| formula | space group | case | measured | functional | remark | result |
|---|---|---|---|---|---|---|
| GeTeSe | Cc | - | - | r2SCAN+rVV10 | - | magnetic moment 0.00 μB per atom |
| SrScCoRuAg | P-1 | - | - | r2SCAN | the magnetic order is undecided | largest atomic moment 2.06 μB; magnetisation 0.22 T; size of the spin polarisation at Fermi level 17 % |
| Zr2Mn2Rh6Ga3Sn | R3m | - | - | r2SCAN | - | volume 15.4 Å³ per atom |
| CoPdS2 | C2 | u: 6.3, double counting: fixed, bands: pbesol, kelvin: 600 | - | PBEsol+DMFT at 600 K with U = 6.3 eV and a fixed double counting, paramagnetic | - | paramagnet's gap by DMFT 0.0 eV; mass enhancement by DMFT 2.07; electronic heat capacity coefficient γ by DMFT, per formula unit 16.5 mJ/(mol K²); paramagnet's largest lasting local moment along one axis by DMFT 1.04 μB; largest instantaneous local moment along one axis by DMFT 1.77 μB |
| BeCrO3 | Pmn21 | - | - | r2SCAN | the magnetic order is undecided | magnetic moment 0.40 μB per atom |
| fluorite cadmium fluoride | Fm-3m | - | smallest direct gap 8.7 eV, band gap 8.0 eV (cubic fluorite) | HSE06 | - | calculated least direct gap 5.80 eV; calculated band gap with spin-orbit coupling 5.20 eV |
| KSc3In3(NO2)F20 | P-1 | - | - | r2SCAN | - | density 3.40 g/cm³; cohesive energy 4.70 eV/atom |
| MnVSe3F | C2/m | - | - | r2SCAN+rVV10 | - | largest atomic moment 3.48 μB; magnetisation 0.51 T; size of the spin polarisation at Fermi level 100 %; lead of parallel spins over the best other order 10 meV per magnetic atom |